Relaxed structures from a DFT study of interstitial P in Bi2Se3 (R-3m)

They can include metastable forms and reference structures, such as a clean host or a free molecule. Learned potentials proposed many of the starting structures, and made any amorphous part.

A periodic cell (Bi20PSe30, net moment 1 μB), relaxed in DD-RSH-CAM:
51
Lattice="-10.3616 3.5894 0 -4.1447 -4.7858 -9.76 -6.217 -5.9823 9.76" pbc="T T T"
Bi -12.473 -2.479 -7.869
Bi -8.35 -2.41 -7.817
Se -14.514 -3.608 -6.3
Se -10.408 -3.613 -6.297
Se -6.257 -3.588 -6.304
Se -12.548 -0.139 -6.331
Se -16.634 -4.82 -3.473
Se -12.493 -4.815 -3.468
Se -8.379 -4.848 -3.464
Se -6.236 -1.285 -3.479
Se -14.599 -1.217 -3.453
Se -10.406 -1.25 -3.467
Bi -8.321 -2.436 -1.961
Bi -18.69 -5.995 -1.884
Bi -14.579 -5.993 -1.95
Bi -10.444 -5.983 -1.891
Bi -6.298 -6.016 -1.933
Bi -12.495 -2.423 -1.947
Bi -4.197 -2.424 -1.931
Bi -10.338 1.142 -1.922
Se -16.617 -7.255 -0.063
Se -8.268 -0.074 -0.055
Se -12.505 -7.2 0.017
Se -8.358 -7.223 -0.01
Se -14.627 -3.592 -0.006
Se -10.466 -3.567 -0.031
Se -6.261 -3.646 0.022
Se -12.361 0.011 -0.042
Se -4.154 -0.044 0.048
Bi -14.364 -1.129 1.725
Bi -10.445 -8.396 1.886
Bi -12.558 -4.773 1.896
Bi -8.479 -4.774 1.944
Bi -10.318 -1.222 1.923
Bi -6.192 -1.24 1.915
Bi -2.053 -1.165 1.899
Bi -16.742 -4.891 1.958
Se -10.536 -5.969 3.433
Se -4.067 -2.38 3.372
Se -12.371 -2.349 3.387
Se -14.577 -5.975 3.472
Se -8.282 -2.421 3.485
P -7.163 -6.476 3.582
Se -15.623 -1.944 4.043
Se -8.297 -7.212 6.304
Se -10.391 -3.604 6.311
Se -14.461 -3.668 6.36
Se -6.303 -3.577 6.373
Bi -12.441 -4.841 7.88
Bi -8.351 -4.778 7.868
Se -6.217 -5.979 9.73

A periodic cell (Bi20PSe30, charge -1), relaxed in DD-RSH-CAM:
51
Lattice="-10.3616 3.5894 0 -4.1447 -4.7858 -9.76 -6.217 -5.9823 9.76" pbc="T T T"
Bi -12.474 -2.458 -7.876
Bi -8.362 -2.381 -7.819
Se -14.502 -3.616 -6.317
Se -10.417 -3.6 -6.301
Se -6.269 -3.584 -6.312
Se -12.55 -0.122 -6.344
Se -16.614 -4.805 -3.486
Se -12.488 -4.81 -3.472
Se -8.386 -4.846 -3.463
Se -6.235 -1.276 -3.459
Se -10.406 -1.237 -3.475
Se -14.635 -1.19 -3.448
Bi -14.576 -5.991 -1.954
Bi -8.331 -2.435 -1.952
Bi -18.685 -6.014 -1.913
Bi -10.452 -5.991 -1.905
Bi -6.285 -6.005 -1.938
Bi -12.486 -2.408 -1.939
Bi -4.211 -2.426 -1.877
Bi -10.368 1.135 -1.902
Se -16.61 -7.254 -0.08
Se -10.51 -3.549 -0.086
Se -12.332 0.017 -0.05
Se -12.509 -7.189 0.017
Se -8.381 -7.237 -0.035
Se -6.295 -3.653 0.047
Se -14.616 -3.587 -0.016
Se -8.251 -0.085 -0.044
Se -4.152 -0.038 0.071
Bi -14.377 -1.121 1.778
Bi -10.45 -8.394 1.888
Bi -16.771 -4.803 1.945
Bi -12.548 -4.78 1.895
Bi -8.42 -4.841 1.931
Bi -10.299 -1.249 1.909
Bi -6.197 -1.243 1.923
Bi -2.049 -1.162 1.892
Se -10.531 -5.998 3.431
Se -4.047 -2.362 3.39
Se -12.351 -2.346 3.383
Se -14.591 -5.948 3.456
Se -8.267 -2.447 3.472
P -7.166 -6.456 3.613
Se -15.54 -1.999 4.035
Se -10.384 -3.616 6.306
Se -8.353 -7.247 6.373
Se -14.45 -3.691 6.37
Se -6.313 -3.604 6.358
Bi -12.446 -4.835 7.89
Bi -8.362 -4.799 7.866
Se -16.564 -2.386 9.713

A periodic cell (Bi20PSe30, charge -3), relaxed in DD-RSH-CAM:
51
Lattice="-10.3616 3.5894 0 -4.1447 -4.7858 -9.76 -6.217 -5.9823 9.76" pbc="T T T"
Bi -12.387 -2.599 -7.988
Bi -8.288 -2.353 -7.82
Se -14.477 -3.69 -6.415
Se -10.359 -3.695 -6.362
Se -12.455 -0.557 -6.331
Se -6.227 -3.569 -6.247
Se -8.448 -4.855 -3.6
Se -16.573 -4.818 -3.532
Se -12.496 -4.759 -3.504
Se -10.358 -1.158 -3.496
Se -6.158 -1.248 -3.467
Se -14.514 -1.124 -3.491
Bi -18.612 -5.963 -1.969
Bi -10.367 -5.99 -1.965
Bi -6.265 -5.98 -2.033
Bi -12.441 -2.388 -1.959
Bi -8.33 -2.443 -2.027
Bi -14.492 -5.951 -1.916
Bi -10.283 1.236 -1.859
Bi -4.223 -2.433 -1.837
Se -8.323 -7.162 -0.192
Se -14.673 -3.465 -0.199
Se -16.57 -7.204 -0.058
Se -6.285 -3.654 -0.075
Se -10.422 -3.643 -0.091
Se -8.198 -0.226 -0.135
Se -12.209 0.059 -0.099
Se -20.612 -7.137 -0.021
Se -12.494 -7.103 0.029
Se -4.138 0.008 0.068
Bi -14.365 -1.032 1.707
Bi -12.703 -4.684 1.821
Bi -10.283 -1.326 1.853
Bi -6.191 -1.308 1.916
Bi -1.964 -1.099 1.89
Bi -10.195 -8.236 2.19
Bi -8.31 -5.017 2.164
Bi -16.841 -4.693 2.174
Se -12.437 -2.279 3.326
Se -10.884 -5.692 3.443
Se -5.74 -5.714 3.359
Se -4.014 -2.356 3.376
Se -14.623 -5.928 3.506
Se -8.251 -2.417 3.522
P -8.321 -7.163 3.666
Se -14.385 -3.604 6.236
Se -6.271 -3.668 6.318
Se -10.274 -3.604 6.352
Se -8.265 -7.148 6.538
Bi -12.398 -4.748 7.816
Bi -8.257 -4.758 8

A periodic cell (Bi20PSe30, charge -2, net moment 1 μB), relaxed in DD-RSH-CAM:
51
Lattice="-10.3616 3.5894 0 -4.1447 -4.7858 -9.76 -6.217 -5.9823 9.76" pbc="T T T"
Bi -12.403 -2.586 -7.996
Bi -8.294 -2.374 -7.845
Se -14.487 -3.69 -6.422
Se -10.36 -3.685 -6.371
Se -12.466 -0.573 -6.292
Se -6.219 -3.585 -6.249
Se -8.436 -4.862 -3.584
Se -16.572 -4.825 -3.499
Se -12.469 -4.771 -3.469
Se -14.559 -1.185 -3.477
Se -10.366 -1.187 -3.515
Se -6.192 -1.242 -3.489
Bi -6.292 -6.004 -1.989
Bi -8.34 -2.445 -2.038
Bi -18.619 -5.954 -1.912
Bi -10.35 -5.992 -1.927
Bi -14.495 -5.941 -1.908
Bi -4.267 -2.46 -1.895
Bi -12.449 -2.391 -1.944
Bi -10.256 1.207 -1.933
Se -14.677 -3.475 -0.166
Se -8.236 -0.177 -0.186
Se -8.331 -7.165 -0.082
Se -10.403 -3.647 -0.073
Se -6.26 -3.614 -0.098
Se -12.219 0.088 -0.138
Se -16.559 -7.193 -0.025
Se -12.456 -7.19 0.016
Se -20.641 -7.145 -0.038
Se -4.128 0.001 0.032
Bi -14.362 -1.024 1.688
Bi -12.671 -4.678 1.794
Bi -10.296 -1.302 1.83
Bi -6.164 -1.274 1.897
Bi -1.962 -1.113 1.859
Bi -8.286 -4.976 2.247
Bi -10.23 -8.257 2.268
Bi -16.818 -4.728 2.263
Se -12.44 -2.292 3.297
Se -5.723 -5.695 3.367
Se -4.028 -2.343 3.36
Se -14.594 -5.934 3.493
Se -10.89 -5.692 3.46
Se -8.25 -2.403 3.502
P -8.312 -7.156 3.819
Se -8.282 -7.168 6.308
Se -14.368 -3.57 6.256
Se -10.289 -3.567 6.328
Se -6.239 -3.642 6.32
Bi -12.386 -4.749 7.814
Bi -8.259 -4.712 7.925
